DFT results

We ran DFT (PBEsol) on CaMg₅Pt₆ (#65) and found that its lowest optical phonon at the zone centre (negative if imaginary) is 76.62 cm⁻¹.

When a Ni_{Ga} center in wolframite-type gallium tantalate (#13) (25% Ni substitution) is calculated with DD-r2SCANH (remark: doubtful: the run may have ended in a false, metastable or unconverged electronic or spin state), the calculated widest gap near the Fermi level is 3.651 eV, the calculated gap between filled and empty levels is 0.000 eV, the net spin moment of the cell is 1 μB and the largest spin moment on one atom is 1.349 μB. Measurements on undoped GaTaO4 (P2/c) find a band gap of 4.61 eV (powder, diffuse reflectance).

We ran r2SCAN meta-GGA on a Hf_{Zr} center (site 1 of 3) in Zr₅TiN₆ (#12) (1-in-15 replacement) (remark: doubtful) and found that its substitution energy is 0.0 eV.

We ran mBJ on an O_{N} center (site 2 of 8) in Mg₃ZnSi₄N₈ (#1) (6.25% O substitution) and found that its calculated widest gap near the Fermi level is 3.203 eV and its calculated gap between filled and empty levels is 0.813 eV.

When a Bi_{Sb} center in MnSb₂O₆ (manganese antimonate) (#162) (25% Bi substitution) is calculated with r2SCAN+rVV10, the net spin moment of the cell is 10 μB and the largest spin moment on one atom is 4.414 μB.

We ran r2SCAN+rVV10 on a P_{S} center in braggite (PdPt₃S₄) (1-in-16 replacement) (remark: doubtful: the moment doesn't fit the electron count, so bands are partly filled on this k-mesh) and found that its net spin moment of the cell is 0.542 μB and its largest spin moment on one atom is 0.093 μB.

We ran HSE06 hybrid DFT on RbCl₂(1 0 0) (#139) (6.7-Å-thick slab) and found that its calculated band gap is 3.1 eV.

When SrMgAl₃Si (#156) is calculated with vdW-DF2 (remark: doubtful), the energy of mixing from SrMgSi4 and SrMgAl4 in the P6/mmm structure is -47.74 meV/atom.

When an Ag_{Pt} center (site 2 of 2) in La₃IrPt₂ (#12) (1-in-12 replacement) is calculated with rev-vdW-DF2 (remark: doubtful: it includes the strain energy of another functional's geometry), the substitution energy is 1.9 eV.

When a Na_{Zr} center (site 3 of 3) in ScZr₅Ru₄ (#123) (1-in-20 replacement) is calculated with OFR2 (remark: doubtful: it includes the strain energy of another functional's geometry), the substitution energy is 2.7 eV.

When a Ga_{In} center in UIn₃ (#221) (1-in-24 replacement) is calculated with DFT (PBEsol) (remark: doubtful: the result may have an error that comes from the set-up or the analysis), the largest spin moment on one atom is 2.395 μB.

We ran r2SCAN+SOC on ZrTiSn(1 0 1) (#129) (10.6-Å-thick slab) and found that its density of states within about 0.2 eV of the Fermi level is 1.173 states/eV per atom.

When Cd8SeTe7 (P3m1) is calculated with r2SCAN meta-GGA, the lattice constant a is 4.598 Å and the lattice constant c is 30.10 Å.

We ran r2SCAN meta-GGA on IrIn₂O₆ (#58) and found that its lattice constant a is 4.976 Å, its lattice constant b is 5.472 Å, its lattice constant c is 8.704 Å, its density is 7.257 g/cm³, its mean distance to the nearest neighbour is 1.964 Å and its shortest distance between two atoms is 1.909 Å.

When Sc₅Sb₄Te (#87) is calculated with DFT (PBEsol), the volume is 24 Å³/atom.

We ran r2SCAN meta-GGA on a Hᵢ (q = 0) center in K₂RuBr₆ (#12) (relative to the pure elements, supercell of 36 atoms) and found that its formation energy is 0.3 eV.

We ran r2SCAN meta-GGA on Mg2Al4Ti2SO11 (P1) (far pair) and found that its interaction energy of the pair (negative for attraction) is -0.294 eV.

When an As_{Ge} center in TaNbGe (#62) (1-in-8 replacement) is calculated with DFT (PBEsol), the substitution energy is -0.1 eV.

We ran DFT-LDA on a S_{O} center in a sheet of Ge₂O₃ (1-in-18 replacement) (remark: doubtful) and found that its ionization potential is 6.1 eV.

When La₃Ag₄Sn₂Ge₂ (#12) is calculated with DFT (PBEsol) (remark: doubtful: it relaxed to a cell whose proportions differ from the given one's by over 8%; without LO-TO splitting), the highest zone-center phonon is 206 cm-1.

We ran r2SCAN meta-GGA on an Y_{Sc} center in Sc₂MnS₄ (#141) (1-in-8 replacement) (remark: not the ground state) and found that its net spin moment of the cell is 20 μB and its largest spin moment on one atom is 4.376 μB.

We ran GLLB-SC on Si₁₁Ge (#5) and found that its calculated band gap is 1.8 eV.

We ran TM on an In_{Ga} center in Ir₂ZnGa (#225) (1-in-8 replacement) and found that its density of states within about 0.4 eV of the Fermi level is 0.314 states/eV per atom.

When MnSnSe₄ (#2) is calculated with r2SCAN+rVV10, the magnetic moment is 0.5 μB/atom.

We ran DFT-LDA on a Te_{I} center (site 1 of 2) in Na₂GaI₃ (#12) (1-in-15 replacement) and found that its net spin moment of the cell is 1 μB and its largest spin moment on one atom is 0.126 μB.

We ran r2SCAN meta-GGA on the (110) surface of NbV4W5 (P4/mmm) (4.4 Å film) and found that its calculated band gap is 0.0 eV.

When a film with its surfaces parallel to the (110) planes of MgYPdAu (t ≈ 12 Å, outermost Au atoms replaced with Zn) is calculated with r2SCAN meta-GGA, the calculated band gap is 0.0 eV.

When MoSi2-type OsAl₂(0 0 1) (8.3-Å-thick slab) is calculated with DFT (PBEsol), the work function is 3.2 eV.

When the (001) surface of Ca3Ag2F8 (P2/m) (9.6 Å film) is calculated with DFT-LDA, the ionization potential is 6.5 eV.

When UCuSb₂(1 0 0) (#129) (12.9-Å-thick slab) is calculated with DFT (PBEsol), the work function is 4.0 eV.

We ran r2SCAN+D3(BJ) on AgSb₂Te₄ (#166) and found that its volume is 30 Å³/atom.

We ran HSE06 hybrid DFT on Li substituting for Na in NaBa3BiO6 (R-3c) (1 in 4) and found that its calculated widest gap near the Fermi level is 3.550 eV and its calculated gap between filled and empty levels is 3.550 eV.